{"compound": "4H-SiC", "system": "under biaxial strain of +2.4% in the (0001) plane", "experiment": "unstrained SiC (4H, P63mc): static permittivity = 10 (300 K)", "method": "GGA-PBE", "εs": 10.8}
{"compound": "zinc-blende HgSe", "space_group": "F-43m", "system": "+1.5% biaxial strain in the (001) plane", "method": "MACE-MPA-0 (machine-learned potential)", "ΔE vs. the undeformed cell [meV/atom]": 1.407, "average in-plane stress (σxx + σyy)/2 (tensile > 0) [GPa]": 0.483}
{"compound": "Al", "space_group": "#225", "system": "input structure in space group R-3m", "experiment": "volume = 16.60 Å³/atom (diffraction)", "method": "PET-MAD-S 1.6 (machine-learned potential)", "V/N [Å^3/atom]": 15.9}
{"compound": "HgBa2Ca2Cu3O8", "space_group": "#123", "system": "under biaxial strain of +0.75% in the (100) plane", "method": "GGA-PBEsol", "V/N [Å^3/atom]": 14.9}
{"compound": "Nb3TaO8", "space_group": "Cmmm", "method": "LDA", "formation enthalpy [eV atom⁻¹]": -3.02}
{"compound": "orthorhombic BiF3", "system": "under biaxial strain of +1% in the (001) plane", "method": "GGA-PBEsol", "longest Bi–X distance (X = first-shell neighbor) [Å]": 2.547, "ε⊥ (normal to the (001) plane) [%]": -0.865}
{"compound": "Ru3Co5Si8", "space_group": "#8", "method": "MACE-MPA-0 (machine-learned potential)", "Voigt–Reuss–Hill shear modulus [GPa]": 93.69, "E_Hill [GPa]": 239.6}
{"compound": "Cd7ZnSe8", "space_group": "P3m1", "method": "GGA-PBEsol", "reciprocal of the direction-averaged inverse hole effective mass [m0]": 0.171}
{"compound": "SrTiO3", "space_group": "#194", "system": "ε_biax = +3.6% in the (0001) plane, all other strains zero", "method": "GGA-PBEsol", "reciprocal of the direction-averaged inverse hole effective mass [m0]": 1.573, "average in-plane stress (σxx + σyy)/2 (tensile > 0) [GPa]": 11.33}
{"compound": "ScAl3N4", "space_group": "#215", "method": "r²SCAN", "V/N [Å^3/atom]": 11.4}
{"compound": "HfSn2SiO8", "space_group": "Cmm2", "system": "-2.25% uniaxial strain along [010]", "method": "SevenNet-l3i5+D3(BJ) (machine-learned potential)", "V/N [Å^3/atom]": 11.0}
{"compound": "Zr2Se3Te", "space_group": "#156", "method": "PBE+D3(BJ)", "formation enthalpy [eV atom⁻¹]": -1.10}
{"compound": "Mg4HfSnO8", "space_group": "#10", "method": "r²SCAN", "formation enthalpy [eV atom⁻¹]": -2.92}
{"compound": "Ca2AsH", "space_group": "P4/mmm", "method": "GGA-PBEsol", "incompressibility [GPa]": 46}
{"compound": "Sc2TaNbN4", "space_group": "#156", "system": "under biaxial strain of -1.2% in the (11-20) plane", "method": "PET-OMat-S (machine-learned potential)", "ΔE vs. the undeformed cell [meV/atom]": 5.670, "average in-plane stress (σxx + σyy)/2 (tensile > 0) [GPa]": -6.878}
{"compound": "Mg2HgSn2S5", "space_group": "I4/mmm", "method": "r²SCAN", "remark": "doubtful: it includes the strain energy of another functional's geometry", "formation enthalpy [eV atom⁻¹]": -0.81}
{"compound": "Sr2Mn2GeO7", "space_group": "#113", "method": "r²SCAN", "total magnetic moment per atom [μB per atom]": 0.67}
{"compound": "Ga3AlP4", "space_group": "#156", "method": "r²SCAN", "V/N [Å^3/atom]": 20.3}
{"compound": "Hf3CoPd2Si3", "space_group": "#11", "method": "GGA-PBE", "total magnetic moment per atom [μB per atom]": 0.00}
{"compound": "PtCu3", "space_group": "Pm-3m", "method": "vdW-DF2", "C44 [GPa]": 54.33, "polycrystalline Poisson's ratio ν (Hill average)": 0.358, "polycrystalline longitudinal elastic wave velocity vl [km/s]": 3.873, "S-wave velocity of the polycrystalline material [km/s]": 1.820, "θD^el [K]": 251.1}
{"compound": "w-BAs", "system": "under biaxial strain of -1% in the (0001) plane", "method": "CHGNet 0.3.0 (machine-learned potential)", "ΔE vs. the undeformed cell [meV/atom]": 2.149, "average in-plane stress (σxx + σyy)/2 (tensile > 0) [GPa]": -2.417}
{"compound": "Ti2Pt2SiGe", "space_group": "#115", "system": "under biaxial strain of +1.6% in the (001) plane", "method": "GGA-PBE", "reciprocal of the direction-averaged inverse hole effective mass [m0]": 0.683, "ΔE vs. the undeformed cell [meV/atom]": 4.993, "average in-plane stress (σxx + σyy)/2 (tensile > 0) [GPa]": 2.922}
{"compound": "TiCo", "space_group": "#221", "experiment": "formation enthalpy = -82.6 kJ/mol (298 K, direct synthesis calorimetry)", "method": "GGA-PBE", "remark": "not the ground state", "formation enthalpy [eV atom⁻¹]": -0.40}
{"compound": "MgHfFe2Pt2", "space_group": "#44", "system": "ε_biax = +2% in the (001) plane, all other strains zero", "method": "GGA-PBE", "computed band gap [eV]": 0.00}